DFT results

Formula  Space group  System  Method  Remark  Result  experimental value
CoCr3S4Br4  -  freestanding sheet  HSE03  -  electron affinity 5.6 eV  -
ZrHfN2  #187  -  PBEsol  -  bulk modulus 275 GPa  -
GaAl2As3  I-4m2  (100) surface, 4.0 Å film  HSE06  -  calculated smallest direct gap 2.612 eV  -
AlGa2As3  #119  Zn-for-Ga substitution (Zn_{Ga}), site fraction 1/10  PBE+D3  doubtful: it includes the strain energy of another functional's geometry  substitution energy 0.8 eV  -
chromium(III) selenide  #148  neutral Cr vacancy (V_{Cr}) (site 3 of 3), supercell of 30 atoms, under selenium-rich conditions  PBEsol  -  defect formation energy 0.5 eV  -
zinc-blende indium arsenide (110) surface  #216  13.1 Å thin film  r2SCAN  -  ionization energy 5.1 eV  ionisation energy = 5.42 eV ((110) face)
ZnHgCdSe3 (11-20) surface  #156  6.3 Å thin film  PBE  -  ionization energy 5.5 eV  -
ZnCdO2 (11-20) surface  #156  3.4 Å thin film  PBEsol  -  ionization energy 6.0 eV  -
dyscrasite (Ag3Sb)  #25  -  PBE+SOC  -  density of states within about 0.4 eV of the Fermi level 0.272 states/eV per atom  -
rhombohedral zinc indium sulfide  #160  -  rVV10  doubtful: it includes the strain energy of another functional's geometry  energy of formation -0.7 eV/atom  -
wurtzite zinc oxide (11-20) surface  #186  4.9 Å thin film  PBE  -  ionization energy 6.0 eV  ZnO (P63mc): ionisation energy = 7.3 eV (n-type, photoelectric emission)
GeBi2Te4  R3m  sheet, 1 layer  rev-vdW-DF2  -  mean distance to the nearest neighbour 3.029 Å; height between the outermost atoms 11.33 Å; lattice constant a 4.306 Å  -